{"formula": "trigonal Pd2In3", "sg": "P-3m1", "case": "(0001) in-plane biaxial strain of -2.4%, no out-of-plane cell relaxation", "xc": "PET-OMat-S (machine-learned potential)", "lowest zone-center optical phonon frequency (negative if imaginary) [cm-1]": 87.04}
{"formula": "monoclinic TaMnS4", "sg": "P2/m", "xc": "HSE06", "remark": "doubtful: it includes the strain energy of another functional's geometry", "formation energy referenced to the R-3m phases of MnS2 and TaS2 [meV atom⁻¹]": -31.35}
{"formula": "BaAgIn2Ge", "sg": "Imm2", "xc": "PBEsol", "density [g cm⁻³]": 7.178, "average nearest-neighbour interatomic distance [Å]": 2.900, "cell length a [Å]": 4.530, "unit-cell parameter b [Å]": 4.737, "unit cell dimension c [Å]": 11.80, "mean distance d_avg of the 4 nearest atoms from the Ag site [Å]": 2.814}
{"formula": "fcc Cu", "case": "uniaxial strain ε = +2% along [110]", "xc": "EAM (force field)", "mean atomic volume [A^3/atom]": 12, "experiment": "unstrained Cu (Fm-3m): volume 11.60 Å³/atom (diffraction)"}